Simulation summary

1. Lu2YSc3O9 (P3m1), -1.5% biaxial strain in the (0001) plane: PET-MAD-S 1.6 (machine-learned potential) volume per atom 11.8 Å^3/atom
2. As2Cd3I2Mn (P3m1, No. 156), spins ferromagnetic: DFT-LDA enthalpy of formation -0.09 eV per atom
3. Li4Y3GaSe8 (lithium yttrium gallium selenide) (R3m, No. 160): DFT (PBEsol) (remark: doubtful: it includes the strain energy of another functional's geometry) enthalpy of formation -1.21 eV per atom
4. Li2ScBiS4 (lithium scandium bismuth sulfide) (C2/m, No. 12): DFT (r2SCAN) (remark: doubtful) electron band mass 0.97 m₀
5. O12TeW3 (Pmm2, No. 25): DFT (PBEsol) enthalpy of formation -1.84 eV per atom
6. TiAl3-type Ni3Ta: EAM (force field) volume per atom 11.9 Å^3/atom [observed: volume = 12.26 Å³/atom (diffraction)]
7. MgZn2O3 (magnesium zinc oxide) (P-3m1, No. 164), at 12 GPa: DFT (PBE) total (electronic + ionic) dielectric constant 15.6
8. Sn2PbP2 (tin lead phosphide) (P-4m2, No. 115): PET-MAD-S 1.6 (machine-learned potential) (remark: without LO-TO splitting) highest optical phonon frequency at Γ 205 cm⁻¹
9. GeSiTi (Fdd2, No. 43), +1.5% uniaxial strain along [010]: DFT (r2SCAN) volume per atom 15.0 Å^3/atom
10. TiN (titanium nitride) (Fm-3m, No. 225), on the lattice of TiC: DFT-LDA density of states within about 0.2 eV of the Fermi energy 0.421 states/eV per atom, mean magnitude of the group velocity on the Fermi surface 7.068 10⁵ m/s, modulus of rigidity (Hill average) 181.7 GPa, aggregate Young's modulus Y (VRH) 438.4 GPa, C11 518.9 GPa, C12 114.1 GPa [observed: unstrained TiN (Fm-3m): Young's modulus = 340 GPa; unstrained TiN (cubic, Fm-3m): shear modulus = 192 GPa, C11 = 631 GPa, C12 = 165 GPa]
11. LN-type O3SnZn: DFT (PBEsol) enthalpy of formation -1.61 eV per atom
12. Sb4Si3 (P63/m, No. 176), -3% uniaxial strain along [1-100]: DFT (PBEsol) volume per atom 31.0 Å^3/atom
13. B2N3Sc (P63/mmc, No. 194), on the lattice of AlB2N3: optB88-vdW density of states within about 0.4 eV of the Fermi energy 0.220 states/eV per atom
14. fluorite-type Br2Sr: MACE-MPA-0 (machine-learned potential) modulus of rigidity (Hill average) 8.11 GPa, aggregate Young's modulus Y (VRH) 22.19 GPa, C11 58.04 GPa, C12 12.81 GPa, C44 3.40 GPa, ν_VRH 0.367
15. InScN2 (indium scandium nitride) (P3m1, No. 156): RPBE volume per atom 15.7 Å^3/atom
16. rutile HfO2: DFT (r2SCAN) (remark: doubtful: it includes the strain energy of another functional's geometry) energy relative to anatase 7.35 meV atom⁻¹
17. C3Ge2 (R-3m, No. 166), at 1.5 GPa: GFN1-xTB (tight binding) density of states within about 0.2 eV of the Fermi energy 0.192 states/eV per atom
18. Zr2N2O (P1), -4.5% uniaxial strain along [001]: CHGNet 0.3.0 (machine-learned potential) strain energy per atom 8.879 meV atom⁻¹, σ (uniaxial, tension positive) -4.967 GPa
19. InCr3O4Cl4, sheet, -0.75% biaxial strain in its plane: DFT (PBE) maximum site-projected spin moment 3.092 μ_B
20. Al2Cu intermetallic (P-3m1, No. 164), +4.5% biaxial strain in the (11-20) plane, other dimensions held: DFT (PBE) softest optical mode frequency at q = 0 (negative if unstable) 120.9 cm⁻¹
21. InAlSb2 (indium aluminum antimonide) (P-4m2, No. 115): DFT-LDA volume per atom 31.1 Å^3/atom
22. cubic KNbO3, on the lattice of AgNbO3: PET-OMat-S (machine-learned potential) softest optical mode frequency at q = 0 (negative if unstable) -170.8 cm⁻¹
23. Ta2Mo4Co7 intermetallic (R3m, No. 160): MACE-MPA-0 (machine-learned potential) (remark: without LO-TO splitting) highest optical phonon frequency at Γ 280 cm⁻¹
24. B1 NZr, -1.5% biaxial strain in the (001) plane: MACE-MPA-0 (machine-learned potential) volume per atom 12.0 Å^3/atom [observed: unstrained NZr (Fm-3m): volume = 11.99 Å³/atom (diffraction)]